{"formula": "ordered Mg0.5Cd0.5Te", "sg": "#160", "case": "(0001) in-plane biaxial strain of -2%", "xc": "HSE06@PBE", "calculated VBM–CBM gap [eV]": 2.1}
{"formula": "SnO", "sg": "#64", "case": "Cmc21 symmetry before relaxation", "measured": "SnO (P4/nmm): band gap = 0.7 eV", "xc": "DFT-LDA", "calculated VBM–CBM gap [eV]": 1.3}